formula	symmetry	system	theory	remark	result	experimental value
AgAl	P-6m2	(11-20) face, d<sub>slab</sub> = 5.8 Å	DFT-PBE	-	workfunction 4.02 eV	-
PdCuSi<sub>3</sub>Ge	R3m	-	r2SCAN+rVV10	doubtful: the cell and its end members may not have kept one structure	PdCuSi<sub>4</sub>–PdCuGe<sub>4</sub> mixing energy (R-3m endmembers as reference) 17.77 meV atom⁻¹	-
Pd<sub>2</sub>PtNi<sub>12</sub>	C2/m	-	DFT-PBEsol	-	electronic density of states near the Fermi level (within about 0.4 eV) 1.569 states/eV per atom; spin polarisation near the Fermi level -64.91 %; max. atomic spin moment m<sub>s</sub> 0.715 Bohr magnetons	-
InAlGa₂O₆	R3	-	DFT-r2SCAN	-	conduction-band effective mass 0.27 mₑ	-
HgTe	F-43m	(110) face, d<sub>slab</sub> = 4.7 Å	HSEsol	-	electron affinity 3.69 eV	HgTe (F-43m): electron affinity 5.5 eV
InSb<sub>3</sub>Se<sub>3</sub>Te<sub>3</sub>	-	atomically thin sheet	HSE06@PBE	-	calculated E<sub>g</sub> 0.86 eV	-
WMoSe<sub>4</sub>	P-6m2	neutral Mo antisite on the W site (MoW), simulation box of 24 atoms	PBE+D3(BJ)	-	average outward movement of the atoms coordinating the defect site -0.003 Å; maximum atomic displacement in the host lattice 0.006 Å	-
Mg<sub>3</sub>ZnO<sub>4</sub>	Cmmm	neutral missing Zn atom (VZn), simulation box of 32 atoms	DFT-r2SCAN	-	average outward movement of the atoms coordinating the defect site 0.112 Å; maximum atomic displacement in the host lattice 0.118 Å	-
Bi2SeSCl2	Pmc21	-	GLLB-SC	-	hole conductivity effective mass (directional harmonic mean) 0.846 mₑ	-
ZrTiGe<sub>2</sub>Si<sub>2</sub>	C2	(100) face, d<sub>slab</sub> = 4.4 Å	DFT-r2SCAN	-	workfunction 4.15 eV	-
Hf8C5	R-3m	-	revTPSS	-	calculated E<sub>g</sub> 0.00 eV	-
Al<sub>3</sub>InAs<sub>2</sub>Sb<sub>2</sub>	Fmm2	-	DFT-PBEsol	-	mass per unit volume 4.516 g cm⁻³; ⟨d<sub>NN</sub>⟩ 2.548 Å; lattice parameter a 8.478 Å; cell parameter along the b axis 8.513 Å; lattice parameter c 12.01 Å; mean In–neighbor distance (4 nearest neighbors) 2.716 Å	-
HfZrSi<sub>2</sub>O<sub>8</sub>	I-4m2	Fe replacing Si (FeSi) (site 2 of 2), with 16.7% iron	DFT-PBE	-	lattice parameter a 6.667 Å; lattice parameter c 6.075 Å; mean dopant–neighbour distance over the 4 closest atoms 1.766 Å; relative change in volume per atom 1.494 %	-
LiAgTa<sub>2</sub>O<sub>6</sub>	R3	neutral missing Ta atom (VTa) (site 2 of 2), simulation box of 40 atoms	DFT-PBE	-	total magnetization of the cell 1 Bohr magnetons; max. atomic spin moment m<sub>s</sub> 0.338 Bohr magnetons	-
GaAl<sub>2</sub>As<sub>3</sub>	Imm2	(100) face, d<sub>slab</sub> = 8.0 Å	DFT-HSE06	-	VBM depth below vacuum 5.70 eV	-
Hf2TiS3Se3	Cm	sheet, 2 layers	r2SCAN+D3(BJ)	-	VBM depth below vacuum 5.92 eV	-
HfSiO<sub>4</sub>	Cmmm	-	DFT-PBE	-	volume per atom 10.4 Å³/atom	HfSiO4 (I41/amd): volume 10.73 Å³/atom (diffraction)
Rh<sub>3</sub>Si<sub>2</sub>	-	(0001)-oriented slab, ca. 10 Å thick, outermost rhodium exchanged for platinum	DFT-PBE	-	workfunction 4.76 eV	-
Li<sub>9</sub>Al<sub>4</sub>	P-1	-	PBE+D3(BJ)	-	electronic density of states near the Fermi level (within about 0.4 eV) 0.266 states/eV per atom	-
wurtzite InN	P6<sub>3</sub>mc	(11-20) face, d<sub>slab</sub> = 9.0 Å	AM05	doubtful: it includes the strain energy of another functional's geometry	surface energy σ 1.29 J/m^2	-
CoAl	-	(100) film, about 8 Å thick (on the ordered crystal's own axes), with Si for the outermost Al	DFT-PBE	-	total magnetic moment per atom 0.34 μB/atom	-
GeSi<sub>3</sub>	R-3m	-	r2SCAN+D3(BJ)	-	electronic density of states near the Fermi level (within about 0.4 eV) 0.439 states/eV per atom	-
BiSbBr<sub>6</sub>	R3	atomically thin sheet, 1-layer slab	PET-OMAD-S+D3(BJ) (machine-learned potential)	-	ΔH<sub>f</sub> -0.83 eV atom⁻¹	-
Sc<sub>2</sub>TaNbO<sub>8</sub>	Cm	-	DFT-PBE	-	volume per atom 13.1 Å³/atom	-